Calculated properties

Compound & Space group & System & measured & Theory & Remark & Result \\
\hline
cubic CoTaW$_2$ & Fm$\bar{3}$m & - & - & PBEsol+SOC & not the ground state & electronic density of states near the Fermi level (within about 0.2 eV) 0.977 states/eV per atom; max. atomic spin moment m$_s$ 1.145 Bohr magnetons; largest magnitude of the atomic orbital moment μ$_L$ 0.164 Bohr magnetons \\
monoclinic HfS$_2$Se$_2$W & Cm & - & - & HSE06 & - & calculated energy gap 0.00 eV \\
rhombohedral Hg$_2$PbTe$_4$Zn & R3m & - & - & PET-OMAD-S+D3(BJ) (machine-learned potential) & - & atomic volume 34.0 Å³/atom \\
orthorhombic B$_3$Bi$_3$InP & Pmm2 & - & - & SCAN+rVV10 & doubtful: it includes the strain energy of another functional's geometry & formation energy per atom 0.56 eV per atom \\
stannite-type CuInMn$_2$Se$_4$ & I$\bar{4}$2m & -0.5% uniaxial strain along [110] & - & r2SCAN & - & atomic volume 24.6 Å³/atom \\
orthorhombic silver copper sulfide & Ima2 & - & AgCuS (Pmc21): volume = 17.63 Å³/atom (120 K, diffraction) & rev-vdW-DF2 & - & atomic volume 19.2 Å³/atom \\
Zn2SnGeN4 & Pmn21 & +2.25% biaxial strain in the (010) plane & - & GLLB-SC & - & m$_e$* 0.13 m_e \\
hexagonal NbPt$_3$S$_4$Se$_4$ & P$\bar{6}$m2 & - & - & PET-MAD-S 1.6 (machine-learned potential) & doubtful: it includes the strain energy of another functional's geometry & formation energy per atom -0.16 eV per atom \\
rhombohedral Ag$_2$CoRu$_2$ & R3m & spins parallel & - & r2SCAN & - & electronic density of states near the Fermi level (within about 0.4 eV) 0.772 states/eV per atom; DOS spin polarization near E$_F$ -15.26 %; max. atomic spin moment m$_s$ 2.002 Bohr magnetons \\
Cr2FeGaN & P4/mmm & +2.4% biaxial strain in the (001) plane & - & PBEsol+DMFT & - & calculated energy gap 0.00 eV \\
monoclinic Pt$_6$SiSr$_2$ & C2/m & +1.5% uniaxial strain along [100] & - & r2SCAN & - & atomic volume 18.7 Å³/atom \\
orthorhombic CoFe$_2$Pd & Cmmm & - & - & PBEsol & - & longest Pd bond length in the first coordination shell 3.171 angstrom \\
tetragonal As$_2$Cr$_3$O$_2$Pb$_2$ & I$\bar{4}$m2 & -2% biaxial strain in the (001) plane & - & PBEsol & - & atomic volume 16.6 Å³/atom \\
monoclinic magnesium tin nitride & Cm & - & MgSnN2 (alloy, Fm-3m): band gap = 2.3 eV & evGW0@r2SCAN & - & calculated lowest direct bandgap 1.840 eV \\
orthorhombic CoIr$_2$Mo & Cmcm & - & - & MACE-MPA-0 (machine-learned potential) & - & atomic volume 13.7 Å³/atom \\
rhombohedral ordered Hg$_{0.5}$Zn$_{0.5}$S$_{0.5}$Se$_{0.5}$ & R3m & -3% biaxial strain in the (0001) plane & - & PBEsol & - & atomic volume 22.9 Å³/atom \\